formula  symmetry  method  energy of formation [eV/atom]  experiment
Ca2Si  Fm-3m  r2SCAN  -0.55  Ca2Si (Pnma): formation enthalpy = -168 kJ/mol, or -0.5804 eV/atom (powder, 298 K, Knudsen effusion mass spectrometry and microbalance)
tetragonal BeB₂O₄  I4̄, #82  HSE06  -2.56  -